Crystal; Symmetry; Case; Method; Theoretical band gap [eV]; observed
SrThN₂; R3̄m; -; HSE; 1.87; -
MnBr2; Pnnm; -; r2SCAN+U; 3.39; MnBr2 (P-3m1): band gap 4.4 eV (film, 1 layer, 1.7 K, scanning tunnelling spectroscopy)
CuGaI₂Br₂; C2; -; HSE; 3.11; -
Li₂Si₂O₅ (lithium disilicate); Ccc2; -; GGA-PBE; 5.20; -
Li₃VO₄ (lithium orthovanadate); Pmn2₁; start: r²SCAN; GW (G0W0@r2SCAN); 6.99; optical gap 3.87 eV (single crystal, UV-visible transmission edge)
Lu₃YO₆; C2/m; -; HSE; 5.59; -
Li₄MoO₅; P1̄; -; HSE; 4.20; -
SrSnS₃; Pnma; -; HSE; 1.58; -